DFT (LDA) run on CuCrTe₂ [R3̄m, no. 166] finished: net moment = 0.75 μB per atom
DFT-PBEsol run on LaAgCdP₂ [P3m1, no. 156] finished: mean electron mass = 0.34 electron masses
DFT-r2SCAN run on Sn₃Ge₃S₂Se₂Te₂ [Pmm2, no. 25], 1 + 1 superlattice finished: mean distance from Sn to its 6 nearest neighbours = 3.002 Å
DFT-HSE06 run on CaPbP₂ [I4̄2d, no. 122] finished: energy of formation = -0.31 eV per atom
optPBE-vdW run on CaCuAuSn₂ [P2/m, no. 10], 1 + 1 superlattice finished: density of states within about 0.4 eV of the Fermi level = 0.384 states/eV per atom
DFT-PBEsol run on BaCuAs [P6₃/mmc, no. 194] finished: density of states within about 0.4 eV of the Fermi level = 0.201 states/eV per atom
r2SCAN+rVV10 run on Ta₂SnMoS₆Se₂ [Pm, no. 6], 2 + 2 superlattice finished: density of states within about 0.4 eV of the Fermi level = 0.389 states/eV per atom
PET-OMat-S (machine-learned potential) run on Ti2Fe4AlGa [P4/mmm], 1 + 1 superlattice finished: shear modulus (Hill average) = 88.14 GPa, Young's modulus (Hill average) = 220.9 GPa, elastic constant C11 = 273.3 GPa, elastic constant C12 = 60.83 GPa, elastic constant C13 = 98.72 GPa, elastic constant C33 = 284.2 GPa
r2SCAN+D4 run on Ag2InGaO4 [P2/c], 2 + 2 superlattice finished: mean electron mass = 0.32 electron masses
DFT-PBEsol run on HfPd₃ [Pm3̄m, no. 221] finished: energy of formation = -0.89 eV per atom [experiment: HfPd3 (P63/mmc): formation enthalpy = -354 kJ/mol (powder, direct synthesis calorimetry)]
DFT-PBEsol run on Cu₂Zn₂Ge [P3̄m1, no. 164] finished: bulk modulus = 110 GPa
DFT-r2SCAN run on InGaV2O8 [P2], 1 + 1 superlattice finished: density = 5.531 g/cm³, mean distance to the nearest neighbour = 1.826 Å, lattice constant a = 4.591 Å, lattice constant b = 5.575 Å, lattice constant c = 4.862 Å, β of the conventional cell = 91.24 °
DFT-r2SCAN run on HfMn₂P₂ [I4/mmm, no. 139] finished: volume = 12.8 Å³ per atom
PBEsol+DMFT run on Co4Fe [R-3m] finished: largest lasting moment of a d shell in the paramagnet = 1.289 μB, largest instantaneous moment of a d shell = 2.183 μB, mass enhancement of the quasiparticles = 2.146
DFT-PBEsol run on YScTi4Co2 [P-1], 2 + 2 superlattice finished: volume = 17.1 Å³ per atom
r2SCAN+D3(BJ) run on Ac₂H₂ClFI₂ [R3m, no. 160], 1 + 1 superlattice finished: mean electron mass = 0.85 electron masses
DFT (LDA) run on CoPd2InSb [P-6m2] finished: density of states within about 0.4 eV of the Fermi level = 0.727 states/eV per atom, spin polarisation near the Fermi level = -2.59 %
PET-OMat-S (machine-learned potential) run on Pd2Si [Fm-3m] finished: energy of formation = -0.64 eV per atom [experiment: Pd2Si (P-62m): formation enthalpy = -240.2 kJ/mol, or -0.8297 eV/atom]
DFT (LDA) run on Hf4C [Pm-3m] finished: volume = 17.9 Å³ per atom
DFT-HSE06 run on MgCN2 [R-3m] finished: volume = 10.9 Å³ per atom
EAM (force field) run on NiAuAg₂ [R3m, no. 160] finished: volume = 15.8 Å³ per atom
DFT-HSE06 run on BaMg₂AuCd [I4mm, no. 107] finished: volume = 27.8 Å³ per atom
optB88-vdW run on SrCoPdGa [Pmm2, no. 25], 1 + 1 superlattice finished: net moment = 0.25 μB per atom
DFT-PBEsol run on Hf₄GaSn [P4/mcc, no. 124], 1 + 1 superlattice finished: density of states within about 0.4 eV of the Fermi level = 0.823 states/eV per atom